Compound & Space group & Case & Theory & Remark & Result & expt. \\
\hline
strontium calcium silicide SrCa$_3$Si$_8$ & #21 & - & DFT-r2SCAN & - & unit-cell edge length a 6.113 Å; b 13.56 Å; lattice constant c 6.124 Å; density 2.830 g/cc; mean distance to the closest neighbouring atom 2.573 Å; shortest Sr nearest-neighbour distance 3.149 Å & - \\
intermetallic Sr$_2$Hg$_4$CdSn & #166 & - & DFT-PBE & - & ΔH$_f$ -0.4 eV atom⁻¹ & - \\
h-BN & P63/mmc & +3.6% uniaxial strain along [1-100] & HSE06@PBE & - & calculated bandgap energy 4.6 eV & unstrained BN (hexagonal, P63/mmc): band gap = 6.4 eV (approximate) \\
GeSi3 & C2 & - & r2SCAN+rVV10 & doubtful & N(E) within ~0.2 eV of E$_F$ 0.057 states/eV per atom & - \\
TiPb$_2$S$_4$Se$_2$ & #164 & - & AM05 & doubtful: it includes the strain energy of another functional's geometry & ΔH$_f$ -0.4 eV atom⁻¹ & - \\
intermetallic Hf$_3$Ta & #25 & - & DFT-PBEsol & - & ΔH$_f$ 0.1 eV atom⁻¹ & - \\
barium lanthanum manganese oxide Ba$_2$La$_2$MnO$_6$ & #139 & under uniaxial strain of -0.5% in the [110] direction & PW91 & doubtful & N(E) within ~0.4 eV of E$_F$ 0.193 states/eV per atom; spin polarization ratio near the Fermi energy -27.42 % & - \\
AuSbAsCl & P3m1 & at 6 GPa & DFT (LDA) & - & volume per atom 20 Å³/atom & - \\
BiSb$_3$S$_6$ & #160 & - & PBE+D3(BJ) & - & volume per atom 24 Å³/atom & - \\
TiWAl & P-6m2 & at 7.5 GPa & DFT-PBEsol & - & unit-cell edge length a 4.434 Å; lattice constant c 2.629 Å; density 9.598 g/cc; mean distance to the closest neighbouring atom 2.583 Å; shortest Ti nearest-neighbour distance 2.560 Å; first-shell Ti bond distance (max.) 2.878 Å & - \\
indium gallium antimonide In$_3$Ga$_5$Sb$_8$ & #6 & - & DFT-PBE & - & volume per atom 32 Å³/atom & - \\
lithium lanthanum bromide LiLaBr$_4$ & #166 & - & PBE+D3(BJ) & - & volume per atom 27 Å³/atom & - \\
1T-RhTe$_2$ & - & - & PET-OMat-S (machine-learned potential) & - & volume per atom 25 Å³/atom & RhTe2 (Pa-3): volume = 22.27 Å³/atom (diffraction) \\
intermetallic NiAg$_3$ & #123 & under uniaxial strain of -1.5% in the [110] direction & revPBE & - & average electron speed at the Fermi level 5.427 10⁵ m/s & - \\
marcasite-type OsP$_2$ & #58 & uniaxially strained by +1.6% along [010], zero transverse strain & DFT-PBE & without LO-TO splitting & maximum zone-center phonon frequency (no LO-TO splitting) 508 cm-1 & - \\
indium gallium nitride In$_2$GaN$_3$ & #8 & - & PBE0@PBE & - & calculated minimum direct band gap 1.746 eV & - \\
ReCu & P4/mmm & - & DFT-PBE & - & density 15.26 g/cc; mean distance to the closest neighbouring atom 2.589 Å; unit-cell edge length a 2.589 Å; lattice constant c 4.054 Å; ⟨d⟩ from the Re site to its 12 NNs 2.684 Å & - \\
wurtzite GaSb & P63mc & -0.5% uniaxial strain along [0001] & DFT-PBE & - & volume per atom 30 Å³/atom & - \\
sodium tin phosphide NaSnP & #186 & (10-10)-plane biaxial strain: +2% & DFT-PBE & doubtful & mean electronic dielectric constant ε$_∞$ 10.57; n$_∞$ (orientational average) 3.251 & - \\
intermetallic TiCo & #221 & (001)-plane biaxial strain: +1.5% & DFT-PBEsol & doubtful & total magnetic moment per atom 0.3 μ_B/atom & - \\
TaMo3S8 & Imm2 & -1.5% biaxial strain in the (010) plane & GFN1-xTB (tight binding) & doubtful: it relaxed to a cell whose proportions differ from the given one's by over 8% & volume per atom 17 Å³/atom & - \\
wurtzite CuH & - & (10-10)-plane biaxial strain: -2% & DFT-PBE & - & volume per atom 8 Å³/atom & unstrained CuH (P63mc): volume = 8.36 Å³/atom (diffraction) \\
potassium tantalum niobium oxide K$_2$TaNbO$_6$ & #160 & - & DFT-PBE & - & calculated minimum direct band gap 1.938 eV & - \\
strontium iron niobium oxide Sr$_2$FeNbO$_6$ & #123 & - & DFT-PBE & not the ground state & volume per atom 13 Å³/atom & - \\